First-principles data

PBEsol gives the (110) surface of fluorite-type CoSi2 (Fm-3m) (3.8 Å film) a specific surface energy of 1.88 J m-2.

PBE gives zirconium titanate (I-4m2) a volume per atom of 13.1 Å^3/atom.

PBE+D3(BJ) predicts that an ultrathin sheet of tungsten ditelluride (Pmn21) (2 layers) has an electron work function of 4.35 eV. When WTe2 (Pmn21) is measured, the work function is 4.9 eV ((001) face, laser ARPES).

LDA predicts that a dihafnium silicide(100) slab (I4/mcm) (9.7 Å film) has an electron work function of 3.31 eV.

PBEsol predicts that a rocksalt niobium carbide(001) slab (6.7 Å film) has an electron work function of 3.60 eV. Measurements on NbC (Fm-3m) find a work function of 3.8 eV.

PBE predicts that B4PN3 (P-43m) has a ρ of 3.264 g/cm^3, an average nearest-neighbor distance of 1.669 angstrom, a lattice parameter a of 3.896 angstrom, a mean separation ⟨d⟩ between nitrogen and its 4 closest neighbors of 1.648 angstrom and a mean separation ⟨d⟩ between phosphorus and its 4 closest neighbors of 1.817 angstrom.

PBEsol predicts that Ru-site Ni in LaRu4P12 (Im-3) (1 in 8) has a density of states within about 0.4 eV of the Fermi energy of 0.137 states/eV per atom.

PET-OMAD-S (machine-learned potential) gives a GeSi2C2Sn(010) slab (Cm) (6.9 Å film) a specific surface energy of 1.38 J m-2.

AM05 gives Mg-site Li in a sheet of magnesium iodide (1 in 12) an electron work function of 6.36 eV.

HSE03 gives an ultrathin sheet of HfTiS4 (P2/m) (2 layers) an EA of 5.47 eV.

PBE predicts that a (110)-oriented surface of roquesite (copper indium sulfide) (5.8 Å film) has a theoretical VBM–CBM gap of 0.96 eV. Experimentally, bulk CuInS2 (tetragonal, I-42d) has a band gap of 1.5 eV (direct).

PBEsol+D3 predicts that Zn-site Cu (next to 1 Se and 3 Te) in CdZnSeTe (P1) (1 in 6) has a theoretical occupied-unoccupied gap of 0.000 eV.

r²SCAN gives O-site Cl (site 3 of 3) in tantalum pentoxide (Cmmm) (1 in 20) a lattice parameter a of 3.859 angstrom, a b lattice parameter of 13.42 angstrom, a lattice constant c of 3.833 angstrom, a mean distance between the dopant and its 2 nearest neighbours of 2.472 angstrom and a relative variation of the volume per atom of 2.880 %.

PBEsol predicts that a (110) film of MnTe (about 10 Å thick, with Cd for the outermost Mn) has an electron work function of 3.93 eV.

LDA gives a sheet of WMoS3Se (Cm) (2 layers) (remark: doubtful) an IP of 5.04 eV.

r²SCAN gives Ni-site Co (next to 3 Au, 1 Cu, 6 Ni and 4 Sn) in Ni4AuCuSn2 (R-3m) (25% Co) a lattice parameter a of 4.249 angstrom, a lattice constant c of 20.95 angstrom, a mean distance between the dopant and its 14 nearest neighbours of 2.803 angstrom and a relative variation of the volume per atom of -0.434 %.

LDA predicts that an ultrathin sheet of 3R-molybdenum disulfide (R3m) (3 layers) (remark: doubtful) has an IP of 5.54 eV. In experiments on MoS2 (2H monolayer, P63/mmc), the ionisation energy is 6.02 eV (monolayer, UPS).

PBE gives Hf on a lattice site in vanadium (Im-3m) (1 in 32) an energy of substitution of 0.86 eV.

PBE predicts that a tetragonal hafnium oxide(100) slab (3.6 Å film) has a theoretical VBM–CBM gap of 3.91 eV. When bulk HfO2 (monoclinic, P21/c) is measured, the band gap is 5.7 eV.

PBE gives Si-site As (site 5 of 11) in PbSi11 (P3m1) (1 in 44) a density of states within about 0.4 eV of the Fermi energy of 0.147 states/eV per atom.

PET-MAD-S 1.6 (machine-learned potential) predicts that a neutral Cu vacancy in Zr2CuSe4 (I41/amd) (28-atom cell, from the pure elements) has a defect formation energy of -0.60 eV.

PBEsol predicts that MgCdZn6O8 (Imm2) has a formation enthalpy of -1.60 eV atom⁻¹.

LDA predicts that Y2GeI2 (C2/m) has a volume per atom of 30.3 Å^3/atom.

LDA gives a neutral S-on-Se antisite in Hf2S3Se (P3m1) (24-atom cell) (remark: doubtful) a density of states within about 0.4 eV of the Fermi energy of 0.210 states/eV per atom.

WC predicts that Se-site Sb in a sheet of Al2TeSe (1 in 9) (remark: doubtful) has an IP of 4.91 eV.

r²SCAN predicts that Cs4Sb3As2P (Cm) (remark: doubtful: it includes the strain energy of another functional's geometry) has a mixing enthalpy with respect to Cm Cs4Sb3P3 and Cm Cs4Sb3As3 of 1.200 meV per atom.

PBEsol+U gives an α-Sr2CrO4(001) slab (I4/mmm) (18.8 Å film) a density of states within about 0.2 eV of the Fermi energy of 0.441 states/eV per atom, a spin polarization around the Fermi energy of 99.99 % and a maximum atom-resolved spin moment of 2.131 μ_B.

PBE gives FeNiSi4 (R-3m) a formation enthalpy of -0.35 eV atom⁻¹.

revPBE gives the (11-20) surface of InGaP2 (P3m1) (4.0 Å film) (remark: doubtful: it includes the strain energy of another functional's geometry) a specific surface energy of 0.37 J m-2.

WC gives the (111) surface of NiSi2 (Fm-3m) (12.6 Å film) (remark: doubtful: it includes the strain energy of another functional's geometry) a specific surface energy of 1.18 J m-2.

PBEsol gives 3C-germanium carbide a ρ of 5.909 g/cm^3, an average nearest-neighbor distance of 1.977 angstrom, a mean separation ⟨d⟩ between germanium and its 4 closest neighbors of 1.977 angstrom and a mean separation ⟨d⟩ between carbon and its 4 closest neighbors of 1.977 angstrom.

LDA gives Ge2Sb2Se5 (Cm) a volume per atom of 24.6 Å^3/atom.